Simulation summary

Calculations on rhombohedral La2FeGaO6 (#148) with PBE yield a formation energy per atom of -2.52 eV per atom.
Calculations on an atomically thin sheet of GeBi2Se2Te2 with PBE+rVV10L (remark: doubtful) yield an ionization potential of 5.74 eV.
Calculations on cubic MgZn (#221) (under 7.5 GPa pressure) with PET-MAD-S 1.6 (machine-learned potential) yield a volume of 15.5 Å3/atom.
In experiments on unstrained ScCuO2 (phase not stated), the optical gap is 3.3 eV. With GLLB-SC, we obtain for 2H-ScCuO2 (P63/mmc) (-0.8% biaxial strain in the (0001) plane) a calculated energy band gap of 4.26 eV.
Calculations on cubic MgZnAl4O8 (#216) with PBE yield a calculated energy band gap of 4.51 eV.
As measured, ZrN (Fm-3m) has a volume of 11.99 Å³/atom (diffraction). With PBEsol, we obtain for cubic ZrN a volume of 11.8 Å3/atom.
Calculations on orthorhombic Eu2Mn3O5 (#71) with PBE+U yield a formation energy per atom of -2.34 eV per atom.
Calculations on monoclinic Ti2Ni2GeSi (#11) ((010) in-plane biaxial strain of +1%) with r²SCAN yield a unit cell dimension a of 6.245 Å, a b of 3.646 Å, a lattice constant c of 7.114 Å, a calculated density of 6.435 g cm⁻³, a nearest-neighbor distance averaged over all atoms of 2.412 Å and a shortest Ni–neighbor distance in the first coordination shell of 2.286 Å.
With PET-OMat-S (machine-learned potential), we obtain for monoclinic In4Al2N3Sb3 (#8) a volume of 23.2 Å3/atom.
Calculations on Ge4N4OS (Cm) (-2% biaxial strain in the (001) plane) with LDA yield a volume of 13.7 Å3/atom.
With PBEsol, we obtain for triclinic Hf3ZrTi2N6 (#2) ((001) in-plane biaxial strain of +1.6%) (remark: doubtful: it relaxed to a cell whose proportions differ from the given one's by over 8%) a calculated energy band gap of 0.00 eV.
With GFN1-xTB (tight binding), we obtain for SnGe (I-4m2) (+2% uniaxial strain along [110], other dimensions held) a strain-induced change in total energy of 4.089 meV atom⁻¹ and a longitudinal stress in uniaxial tension (+) or compression (−) of 3.113 GPa.
Calculations on trigonal SnReS3Se (#156) (uniaxial strain ε = +1.2% along [0001]) with PBE+D3(BJ) yield a density of states within about 0.2 eV of the Fermi energy of 0.503 states/eV per atom, a strain-induced change in total energy of 0.227 meV atom⁻¹ and a longitudinal stress in uniaxial tension (+) or compression (−) of 0.516 GPa.
Calculations on monoclinic SbSeS (#12) with PBE+D3(BJ) yield a calculated density of 5.356 g cm⁻³, a nearest-neighbor distance averaged over all atoms of 2.459 Å, a unit cell dimension a of 15.81 Å, a b of 3.975 Å, a lattice constant c of 11.33 Å and a ∠(a, c) of the conventional cell of 125.9 deg.
With PBEsol, we obtain for Ba2SnTiO6 (P4/mmm) (+0.5% biaxial strain in the (110) plane) (remark: doubtful) a hole conductivity effective mass (directional harmonic mean) of 1.146 m_0.
With PBEsol, we obtain for cubic GaP (#216) (lattice parameters set to GaAs values) a nearest-neighbor distance averaged over all atoms of 2.452 Å and a P-site bond length averaged over the 4 nearest neighbours of 2.452 Å.
Calculations on hexagonal WS3 (#191) (under 2 GPa pressure) with GFN1-xTB (tight binding) yield a volume of 27.0 Å3/atom.
When unstrained ZrAl (Cmcm) is measured, the band gap is 0 eV (metallic, no gap). With revTPSS, we obtain for ZrAl (P4/mmm) (+1.6% uniaxial strain along [001]) a calculated energy band gap of 0.00 eV.
Calculations on monoclinic Mo2SeTe3 (#6) with LDA yield a density of states within about 0.4 eV of the Fermi energy of 0.360 states/eV per atom.
With PBEsol, we obtain for orthorhombic SiSn (#69) ((010) in-plane biaxial strain of -2.4%) a strain-induced change in total energy of 11.39 meV atom⁻¹ and an average of the two in-plane principal stresses (tension taken as positive) of -2.668 GPa.
With PBE, we obtain for Ti3CoSi4 (Pmmm) (at 16 GPa) a density of states within about 0.2 eV of the Fermi energy of 0.773 states/eV per atom, a spin polarization around the Fermi energy of -18.86 % and a largest atomic spin magnetic moment of 0.615 μB.
Calculations on Ge7Si (P3m1) with Tersoff (force field) yield a volume of 22.3 Å3/atom.
With PBE, we obtain for trigonal GaBAsSb (#156) a formation energy per atom of 0.22 eV per atom.
Calculations on TaNbC2 (P-6) (at 10 GPa) with PBE yield a unit cell dimension a of 5.221 Å, a lattice constant c of 5.995 Å, a calculated density of 10.49 g cm⁻³, a nearest-neighbor distance averaged over all atoms of 2.149 Å, a shortest C–neighbor distance in the first coordination shell of 2.134 Å and a longest C bond length in the first coordination shell of 2.188 Å.